Q: What does r²SCAN give for Fe2ScIn3S8 [R-3m]?
A: The D(E) averaged from about 0.4 eV below to about 0.4 eV above E_F is 0.341 states/eV per atom, the spin polarization near the Fermi level is -99.90 % and the highest spin moment of any atom is 3.438 μB.

Task: estimate the GFN1-xTB (tight binding) result for TaWMo2Se8 [Pmm2] (+2.25% shear deformation between [100] and [001]).
Answer: D(E) averaged from about 0.4 eV below to about 0.4 eV above E_F 0.304 states/eV per atom, strain energy 1.796 meV/atom and shear stress τ 1.344 GPa

Task: estimate the GGA-PBE result for BaFe2P2I2 [Immm] (spin polarization neglected).
Answer: D(E) averaged from about 0.4 eV below to about 0.4 eV above E_F 0.820 states/eV per atom

Task: estimate the MS2 result for ZrTaC2 [Fd-3m].
Answer: D(E) averaged from about 0.4 eV below to about 0.4 eV above E_F 0.264 states/eV per atom

Q: What does r²SCAN give for Ti5Nb2NiSi8 [Pm] (+1% equibiaxial strain in (001))?
A: The D(E) averaged from about 0.4 eV below to about 0.4 eV above E_F is 0.460 states/eV per atom, the strain energy is 2.091 meV/atom and the mean biaxial stress (tension positive) is 2.418 GPa.

Task: estimate the PBE+D3(BJ) result for Sr3Fe2O5Br2 [I4/mmm] (remark: not the ground state).
Answer: D(E) averaged from about 0.4 eV below to about 0.4 eV above E_F 0.329 states/eV per atom, spin polarization near the Fermi level -25.59 % and highest spin moment of any atom 3.011 μB
As measured, it has an ordered moment of 4.07 μB (for Fe, at 2 K, by neutron diffraction, on a powder).

Task: estimate the r²SCAN result for Ti3C2Ge [P6_3/mmc] (under an applied pressure of 1.5 GPa).
Answer: D(E) averaged from about 0.4 eV below to about 0.4 eV above E_F 0.301 states/eV per atom

Q: What does rev-vdW-DF2 give for WMoSe2Te2 [Pm] (+2% [100] uniaxial strain, lateral dimensions fixed)?
A: The D(E) averaged from about 0.4 eV below to about 0.4 eV above E_F is 0.329 states/eV per atom, the strain energy is 4.563 meV/atom and the uniaxial stress (tension positive) is 3.133 GPa.

Task: estimate the GFN1-xTB (tight binding) result for SnGe7C4 [Cm].
Answer: D(E) averaged from about 0.4 eV below to about 0.4 eV above E_F 0.111 states/eV per atom

Q: What does AM05 give for Al (aluminum) [R-3m]?
A: The D(E) averaged from about 0.4 eV below to about 0.4 eV above E_F is 0.241 states/eV per atom.

Task: estimate the GGA-PBEsol result for Nb4AlC3 [P6_3/mmc] (under an applied pressure of 2 GPa).
Answer: D(E) averaged from about 0.4 eV below to about 0.4 eV above E_F 0.286 states/eV per atom

Task: estimate the GGA-PBEsol result for Ti4Co7Ge6 [Im-3m] (under an applied pressure of 8 GPa) (remark: doubtful).
Answer: D(E) averaged from about 0.4 eV below to about 0.4 eV above E_F 0.583 states/eV per atom

Q: What does GGA-PBE give for Ca2FeSbO6 [P2_1/m] (under an applied pressure of 3 GPa) (remark: not the ground state)?
A: The D(E) averaged from about 0.4 eV below to about 0.4 eV above E_F is 0.202 states/eV per atom, the spin polarization near the Fermi level is -50.40 % and the highest spin moment of any atom is 3.669 μB.

Q: What does r²SCAN+D3(BJ) give for InAg3O2 [Cmme] (at 8 GPa)?
A: The D(E) averaged from about 0.4 eV below to about 0.4 eV above E_F is 0.167 states/eV per atom.

Q: What does GGA-PBE give for TaWSe4 [P-3m1] (+1.6% strain applied along the [1-100] axis)?
A: The D(E) averaged from about 0.4 eV below to about 0.4 eV above E_F is 0.351 states/eV per atom.

Task: estimate the GGA-PBEsol result for La4Fe3O10 [I4/mmm].
Answer: D(E) averaged from about 0.4 eV below to about 0.4 eV above E_F 0.459 states/eV per atom and spin polarization near the Fermi level -59.99 %

Task: estimate the GGA-PBEsol result for NbZr3O8 [R-3m] (under an applied pressure of 5 GPa) (remark: doubtful).
Answer: D(E) averaged from about 0.4 eV below to about 0.4 eV above E_F 0.316 states/eV per atom

Q: What does DFT-LDA give for Fe5Si3 [P63/mcm] (-2.4% biaxial strain in the (0001) plane)?
A: The D(E) averaged from about 0.4 eV below to about 0.4 eV above E_F is 0.858 states/eV per atom, the spin polarization near the Fermi level is -39.38 % and the highest spin moment of any atom is 1.746 μB.
When unstrained Fe5Si3 (Mn5Si3 type, P63/mcm) is measured, the ordered moment is 1.05 μB (for Fe, one of two inequivalent Fe sites).

Q: What does RPBE give for TiMo2N3 [P-3m1]?
A: The D(E) averaged from about 0.4 eV below to about 0.4 eV above E_F is 0.402 states/eV per atom.

Q: What does LDA (VWN) give for TaWMo2S8 [P3m1] (remark: doubtful)?
A: The D(E) averaged from about 0.4 eV below to about 0.4 eV above E_F is 0.175 states/eV per atom.

Task: estimate the GGA-PBEsol result for AlNb2Mo3Co7 [R3m].
Answer: D(E) averaged from about 0.4 eV below to about 0.4 eV above E_F 1.182 states/eV per atom, spin polarization near the Fermi level -2.71 % and highest spin moment of any atom 0.606 μB

Task: estimate the GGA-PBE result for MnOsPtGa [R3m] (+1.5% strain applied along the [0001] axis).
Answer: D(E) averaged from about 0.4 eV below to about 0.4 eV above E_F 0.616 states/eV per atom, highest spin moment of any atom 3.443 μB, strain energy 2.616 meV/atom and uniaxial stress (tension positive) 4.056 GPa

Task: estimate the DFT-LDA result for CaTi2S4 [Fd-3m] (remark: doubtful).
Answer: D(E) averaged from about 0.4 eV below to about 0.4 eV above E_F 0.863 states/eV per atom and spin polarization near the Fermi level 42.02 %

Task: estimate the revPBE result for LiLaBi2O7 [I-4m2] (on the lattice of LiLaNb2O7) (remark: doubtful).
Answer: D(E) averaged from about 0.4 eV below to about 0.4 eV above E_F 0.086 states/eV per atom

Q: What does GGA-PBEsol give for Li3Fe3PdO8 [R-3m] (+1.6% (0001) biaxial strain, out-of-plane dimension fixed) (remark: doubtful: two programs disagree under PBEsol)?
A: The D(E) averaged from about 0.4 eV below to about 0.4 eV above E_F is 0.380 states/eV per atom.

Q: What does revPBE give for HfWTi2O8 [C222] (+1% equibiaxial strain in (001))?
A: The D(E) averaged from about 0.4 eV below to about 0.4 eV above E_F is 0.450 states/eV per atom, the spin polarization near the Fermi level is 68.21 % and the highest spin moment of any atom is 0.675 μB.

Q: What does TPSS give for NbW2MoTe8 [Pmm2] (remark: doubtful)?
A: The D(E) averaged from about 0.4 eV below to about 0.4 eV above E_F is 0.308 states/eV per atom.

Task: estimate the DFT-LDA result for Sr3Sn2Te7 [I4/mmm] (under an applied pressure of 2 GPa) (remark: doubtful).
Answer: D(E) averaged from about 0.4 eV below to about 0.4 eV above E_F 0.378 states/eV per atom

Task: estimate the rSCAN result for ordered Ta0.5Nb0.5N [P3m1] (+1% strain applied along the [11-20] axis).
Answer: D(E) averaged from about 0.4 eV below to about 0.4 eV above E_F 0.170 states/eV per atom, strain energy 1.672 meV/atom and uniaxial stress (tension positive) 5.291 GPa

Q: What does r²SCAN give for Sr2HfRuO6 [P4/mbm] (-1% equibiaxial strain in (001))?
A: The D(E) averaged from about 0.4 eV below to about 0.4 eV above E_F is 0.351 states/eV per atom, the strain energy is 3.001 meV/atom and the mean biaxial stress (tension positive) is -3.727 GPa.

Q: What does optB88-vdW give for Ti3W3Al2C4 [P-3m1]?
A: The D(E) averaged from about 0.4 eV below to about 0.4 eV above E_F is 0.358 states/eV per atom.

Q: What does DFT-LDA give for Nb4VSe8 [P6_3/mmc] (under an applied pressure of 8 GPa)?
A: The D(E) averaged from about 0.4 eV below to about 0.4 eV above E_F is 0.406 states/eV per atom, the spin polarization near the Fermi level is 37.86 % and the highest spin moment of any atom is 1.442 μB.